Computed values

- InSb (F-43m), on the lattice of GaSb: PET-OMat-S (machine-learned potential) longitudinal speed of sound in a polycrystal 3.776 km/s, transverse speed of sound in a polycrystal 1.050 km/s, elastic Debye temperature 114.7 K [experimental value: unstrained InSb (zincblende, F-43m): Debye temperature 203 K (300 K)]
- Heusler MnCo2Si (Fm-3m): PET-OMat-S (machine-learned potential) longitudinal speed of sound in a polycrystal 6.720 km/s, transverse speed of sound in a polycrystal 3.592 km/s, elastic Debye temperature 534.6 K [experimental value: Debye temperature 520 K (calorimetric, low-temperature specific heat)]
- zinc-blende mercury selenide: revPBE+D3(BJ) longitudinal speed of sound in a polycrystal 2.816 km/s, transverse speed of sound in a polycrystal 1.154 km/s, elastic Debye temperature 126.4 K [experimental value: Debye temperature 151 K (zincblende, from elastic constants, low-temperature limit)]
- hexagonal diamond silicon (P63/mmc): r2SCAN+rVV10 longitudinal speed of sound in a polycrystal 9.021 km/s, transverse speed of sound in a polycrystal 5.401 km/s, elastic Debye temperature 655.2 K [experimental value: Si (Fd-3m): longitudinal speed of sound 9101 m/s, transverse speed of sound 5.34 km/s, Debye temperature 630 K (approximate, rounded value)]
- InB3P4 (P-43m), on the lattice of GaB3P4: GGA-PBE (remark: doubtful) longitudinal speed of sound in a polycrystal 8.065 km/s, transverse speed of sound in a polycrystal 4.405 km/s, elastic Debye temperature 609.7 K
- Al4As3Sb (Cm): LDA longitudinal speed of sound in a polycrystal 5.529 km/s, transverse speed of sound in a polycrystal 3.155 km/s, elastic Debye temperature 363.2 K
- Hf3CrN4 (Pm-3m): SevenNet-l3i5 (machine-learned potential) longitudinal speed of sound in a polycrystal 5.522 km/s, transverse speed of sound in a polycrystal 2.814 km/s, elastic Debye temperature 420.0 K
- Cs2SnBr6 (cesium hexabromostannate) (Fm-3m), on the lattice of Cs2SnI6: GGA-PBEsol longitudinal speed of sound in a polycrystal 0.950 km/s, transverse speed of sound in a polycrystal 0.519 km/s, elastic Debye temperature 49.22 K
- InGa2PAs2 (Imm2): GGA-PBEsol longitudinal speed of sound in a polycrystal 4.853 km/s, transverse speed of sound in a polycrystal 2.761 km/s, elastic Debye temperature 319.1 K
- TaCo (Pm-3m): PET-OMat-S (machine-learned potential) (remark: not the ground state) longitudinal speed of sound in a polycrystal 4.367 km/s, transverse speed of sound in a polycrystal 1.899 km/s, elastic Debye temperature 261.6 K
- rock-salt TiN (Fm-3m): PET-OMAD-S (machine-learned potential) longitudinal speed of sound in a polycrystal 9.546 km/s, transverse speed of sound in a polycrystal 5.481 km/s, elastic Debye temperature 862.5 K [experimental value: longitudinal speed of sound 9.4 km/s (Brillouin scattering), transverse speed of sound 5.72 km/s (Brillouin scattering), Debye temperature 636 K (B1, calorimetric, computed per mole of metal atoms only, low-temperature specific heat)]
- PdSi (Pm-3m): PET-OMat-S (machine-learned potential) longitudinal speed of sound in a polycrystal 4.908 km/s, transverse speed of sound in a polycrystal 1.467 km/s, elastic Debye temperature 205.2 K